DFT results

GW (G0W0 from PBEsol) run on Br6Ge2Pb in R-3m, Pb_Ge (q = 0) defect, 36-atom supercell (remark: doubtful: the cells may differ in a second way, such as a distortion that only some of them made, so their differences needn't come from the stated change) finished: theoretical largest gap near EF = 3.067 eV, theoretical occupied-unoccupied gap = 3.067 eV
HSE06 run on orthorhombic MgSiN2 in Pna21, Lu substituting for Mg, 1 in 8 finished: theoretical largest gap near EF = 4.412 eV, theoretical occupied-unoccupied gap = 0.425 eV, total spin moment per cell = 1 μ_B, maximum spin magnetic moment on a single atom = 0.161 μ_B [expt.: undoped MgSiN2 (wurtzite-type superstructure, orthorhombic, Pna21): band gap 5.6 eV (powder, X-ray absorption and emission spectroscopy)]
r²SCAN run on Li2AgMnCl6 (lithium silver manganese chloride) in P1 finished: theoretical largest gap near EF = 1.549 eV, theoretical occupied-unoccupied gap = 0.000 eV
PBE0 run on Y8CoIn3 in P63mc, neutral Y-on-In antisite, 24-atom cell finished: theoretical largest gap near EF = 0.403 eV, theoretical occupied-unoccupied gap = 0.403 eV